Simulation summary

K2MnS2 (Ibam), +1.5% uniaxial strain along [100], other dimensions held | MACE-MPA-0+D3(BJ) (machine-learned potential) | strain energy: 0.678 meV per atom | stress along the uniaxial loading direction (positive for tension): 0.535 GPa
niobium subnitride (#136) | DFT-r2SCAN | density ρ: 8.080 g/cm³ | average distance from each atom to its closest neighbor: 2.098 Å | a-axis length: 5.156 Å | lattice parameter c: 3.089 Å | mean distance d_avg of the 3 nearest atoms from the Nb site: 2.157 Å; vs lab value: Nb2N (hexagonal close-packed, P63/mmc): density = 8.08 g/cm³ (pycnometry)
WSSe (P-6m2), +1% biaxial strain in the (0001) plane, other dimensions held | r2SCAN+D3(BJ) | theoretical minimum direct band gap: 0.859 eV; vs lab value: WSSe (alloy, P63/mmc): optical gap = 1.77 eV (1 layer, micro-photoluminescence peak)
RuFe2ZnC (P4/mmm), +2.4% uniaxial strain along [001] | DFT-PBEsol | theoretical VBM–CBM gap: 0.00 eV
Sc4SnSe3 (#65) | DFT-HSE06 | formation energy per atom: -1.49 eV atom⁻¹
VCd12 (#204) | MACE-MPA-0 (machine-learned potential) | mean atomic volume: 22.6 Å^3/atom
Hf2CN (#129) | revTPSS | density of states within about 0.4 eV of the Fermi energy: 0.181 states/eV per atom
Ca4ZnCd (P4/nmm) | PET-MAD-S 1.6 (machine-learned potential) | mean atomic volume: 31.7 Å^3/atom
Bi3SbSeTe5 (#160) | MACE-MPA-0+D3(BJ) (machine-learned potential) | mean atomic volume: 32.4 Å^3/atom
Ti2Co3Ni2Al3 (#99), +3% uniaxial strain along [100] | DFT-PBEsol | total magnetic moment per atom: 0.02 μB per atom
Pb5SnSe6 (#164), +3% uniaxial strain along [0001], other dimensions held | SG4 | strain energy: 5.583 meV per atom | stress along the uniaxial loading direction (positive for tension): 2.156 GPa
Ba2HfOS3 (#71), -0.5% biaxial strain in the (001) plane | DFT-PBEsol | mean atomic volume: 23.4 Å^3/atom
U2NiZnSn2 (#187) | AM05 (remark: doubtful: it includes the strain energy of another functional's geometry) | formation energy per atom: -0.05 eV atom⁻¹
CuMn3Ag2 (#6) | PET-OMat-S (machine-learned potential) (remark: doubtful) | G_H: 33.33 GPa | VRH Young's modulus: 88.69 GPa | VRH Poisson's ratio: 0.331 | polycrystalline P-wave velocity: 4.053 km s⁻¹ | polycrystalline transverse sound velocity: 2.038 km s⁻¹ | θ_D^el: 274.0 K
Pb2SnS3 (#59) | DFT-r2SCAN | formation energy per atom: -0.60 eV atom⁻¹
hafnium diarsenide (#62) | MACE-MPA-0 (machine-learned potential) | mean atomic volume: 18.8 Å^3/atom
KBiHfTiO6 (#216) | TASK (remark: doubtful) | hole effective mass m_h* harmonically averaged over directions: 1.532 m_0
CdAs2 (I4122), +2% biaxial strain in the (110) plane | DFT (LDA) (remark: doubtful: the gap is so narrow that the bands may be crossed or inverted) | theoretical minimum direct band gap: 0.742 eV
tetragonal scheelite BiVO4 (I41/a) | DFT-PBEsol | effective mass of electrons: 1.05 m_0
NbOBrI2 (#12), at 4 GPa | HSE06+D3 | longest center-to-vertex distance in the Nb coordination polyhedron: 1.902 Å | ΔV/V_0: -16.10 %
RbBrI6 (#166), on the lattice of KBrI6 | DFT-HSE06 | effective mass of electrons: 0.24 m_0
Ti6VCrMn8 (#139) | PET-OMat-S (machine-learned potential) | G_H: 69.08 GPa | VRH Young's modulus: 180.9 GPa | elastic constant C11: 249.0 GPa | elastic constant C12: 144.4 GPa | elastic constant C13: 85.05 GPa | elastic constant C33: 297.3 GPa
V2PdSi2 (#127), -0.75% biaxial strain in the (001) plane | DFT-r2SCAN | mean atomic volume: 13.3 Å^3/atom
Sr3NiSb2O9 (#164) | DFT-r2SCAN | a-axis length: 5.629 Å | lattice parameter c: 6.945 Å | density ρ: 6.178 g/cm³ | average distance from each atom to its closest neighbor: 2.123 Å
Mg3Pd4Cd2 (#164), on the lattice of Mg3Pd4In2 | DFT-r2SCAN | density of states within about 0.2 eV of the Fermi energy: 0.335 states/eV per atom | elastic constant C11: 162.7 GPa | elastic constant C12: 78.71 GPa | elastic constant C13: 56.02 GPa | elastic constant C33: 144.8 GPa | elastic constant C44: 19.90 GPa
Ag3GeF7 (#160), -3% uniaxial strain along [11-20] | DFT-PBEsol (remark: doubtful) | hole effective mass m_h* harmonically averaged over directions: 4.174 m_0
BaZrN2 (#129), -1.5% uniaxial strain along [001] | PET-OMAD-S (machine-learned potential) | mean atomic volume: 17.7 Å^3/atom
La2CoAg (R3m) | PET-OMat-S (machine-learned potential) (remark: without LO-TO splitting) | highest-frequency Γ mode without LO–TO splitting: 138 cm^-1
MgCdZnSe3 (#186), at 6 GPa | evGW0@r2SCAN | theoretical minimum direct band gap: 2.713 eV | 50th-percentile optical transition energy: 7.315 eV
TaPt6Sn (#123), -4.5% biaxial strain in the (001) plane | DFT-PBEsol | density of states within about 0.2 eV of the Fermi energy: 0.632 states/eV per atom | strain energy: 82.20 meV per atom | average in-plane stress (σ_xx + σ_yy)/2 (tensile > 0): -20.05 GPa
FeRu2Ga (#225), at 6 GPa | DFT-r2SCAN | θ_D^el: 489.0 K
epsilon carbide (Fe3C), -1.5% biaxial strain in the (0001) plane | PET-OMat-S (machine-learned potential) | mean atomic volume: 9.9 Å^3/atom; vs lab value: unstrained Fe3C (Pnma): volume = 9.71 Å³/atom (diffraction)